Calculated properties

## intermetallic HfCu6Ga (space group P4/mmm, #123), on the lattice of HfRh6Ga
HSE03 results
density of states within about 0.2 eV of the Fermi level: 0.434 states/eV per atom

## Lu2C3N6 (space group C2/m)
HLE17 results
remark: doubtful
hole mass (harmonic mean over directions): 1.858 m_e

## TlCu2InCl6 (thallium copper indium chloride) (space group R-3, #148), at 2 GPa
DFT-PBEsol results
computed band gap: 1.5 eV

## Mg2CdP2 (magnesium cadmium phosphide) (space group P3m1, #156)
DFT-PBEsol results
volume: 20 Å³/atom

## intermetallic Ag2Rh5 (space group I4/mmm, #139)
PET-OMat-S (machine-learned potential) results
remark: without LO-TO splitting
top optical phonon: 222 cm-1

## Ti3In (space group P4/mmm)
DFT-PBEsol results
remark: without LO-TO splitting
top optical phonon: 251 cm-1

## LiAg3TiSe4 (lithium silver titanium selenide) (space group P-43m, #215)
SevenNet-l3i5+D3(BJ) (machine-learned potential) results
lowest optical phonon at the zone centre (negative if imaginary): -28.97 cm⁻¹

## intermetallic Li2CdIn (space group F-43m, #216)
hybrid DFT (HSE06) results
computed band gap: 0.0 eV

## intermetallic CuInSn (space group P4_2/mmc, #131)
PET-OMat-S (machine-learned potential) results
lowest optical phonon at the zone centre (negative if imaginary): 48.45 cm⁻¹

## intermetallic AgAl3 (space group P2/c, #13)
DFT-PBEsol results
phonon-limited resistivity at 300 K: 7 μΩ cm

## In2Sb2S3Se3 (space group R3m, #160), -2% biaxial strain in the (0001) plane
PET-OMat-S+D3(BJ) (machine-learned potential) results
remark: without LO-TO splitting
top optical phonon: 284 cm-1

## Lu6In2O (lutetium indium oxide) (space group Fm-3m, #225)
hybrid DFT (HSE06) results
density of states within about 0.2 eV of the Fermi level: 0.719 states/eV per atom

## Zn5Se4Te (space group I-4m2, #119), +1% biaxial strain in the (100) plane
DFT (r2SCAN) results
lowest optical phonon at the zone centre (negative if imaginary): 48.39 cm⁻¹

## Cd2Zn3S2Se3 (space group Imm2, #44)
DFT (r2SCAN) results
static permittivity: 10

## Heusler Co2MnGa
DFT (r2SCAN) results
net moment: 1.1 μB/atom
experiment: saturation moment per atom = 1.012 μB (L21 full Heusler (Cu2MnAl type), magnetometry)

## Ca2V2O7 (calcium vanadium oxide) (space group P-1, #2), +2% biaxial strain in the (001) plane, other dimensions held
DFT (r2SCAN) results
static permittivity: 18

## intermetallic ScHfZr3 (space group Cm, #8), +2.4% biaxial strain in the (001) plane
DFT (r2SCAN) results
volume: 24 Å³/atom

## HgScAu2Si2 (mercury scandium gold silicide) (space group P-6m2, #187)
PET-OMAD-S (machine-learned potential) results
lowest optical phonon at the zone centre (negative if imaginary): 68.10 cm⁻¹

## intermetallic TiAg5 (space group P4/mmm, #123)
vdW-DF2 results
density of states within about 0.2 eV of the Fermi level: 0.782 states/eV per atom

## MoWTe4 (molybdenum tungsten telluride) (space group P-6m2, #187), 1 + 1 superlattice
rVV10 results
mean electron mass: 0.51 m_e

## TiVGe (titanium vanadium germanide) (space group I4/mmm, #139), +0.5% uniaxial strain along [100]
DFT (r2SCAN) results
lowest optical phonon at the zone centre (negative if imaginary): 133.8 cm⁻¹

## PdCu2Sn2 (space group P-6m2)
PET-OMat-S (machine-learned potential) results
shear modulus (Hill average): 28.16 GPa
Young's modulus (Hill average): 76.98 GPa
elastic constant C11: 142.2 GPa
elastic constant C12: 99.81 GPa
elastic constant C13: 49.06 GPa
elastic constant C33: 188.4 GPa

## BaAgP (barium silver phosphide) (space group P-6m2, #187)
DFT-PBEsol results
volume: 25 Å³/atom
experiment: BaAgP (P63/mmc): volume = 25.76 Å³/atom (diffraction)

## GeSi2C2Sn (space group P3m1)
HSE12s results
computed band gap: 0.0 eV

## NaLiCoSnO4 (space group P2/m, #10)
DFT-PBEsol results
volume: 11 Å³/atom

## Ag3AuSe2 (silver gold selenide) (space group R32, #155), on the lattice of Ag3AuS2
DFT (r2SCAN) results
computed band gap: 1.1 eV
experiment: unstrained Ag3AuSe2 (I4132): band gap = 0.9 eV (powder, diffuse reflectance)

## wurtzite CdO, +4.5% biaxial strain in the (10-10) plane
hybrid DFT (HSE06) results
computed smallest direct gap: 0.995 eV
energy relative to the unstrained cell: 20.88 meV/atom
mean in-plane stress, positive in tension: 4.785 GPa
experiment: unstrained CdO (rock salt, Fm-3m): smallest direct gap = 2.3 eV

## CuC2N3 (space group Cmcm, #63), -1% biaxial strain in the (001) plane
B3LYP results
computed smallest direct gap: 4.399 eV

## intermetallic AgCu (space group P4/nmm, #129)
optB86b-vdW results
density of states within about 0.2 eV of the Fermi level: 0.280 states/eV per atom
mean Fermi velocity: 10.95 10⁵ m/s

## BeZn2CdSeTe3 (space group Pm)
PBEsol+D3 results
computed smallest direct gap: 0.900 eV

## intermetallic HfIn5Pt4 (space group C2/m, #12)
HSEsol results
volume: 20 Å³/atom

## VZrCN (space group I4_1md, #109), on the lattice of VNbCN
optB88-vdW results
computed band gap: 0.0 eV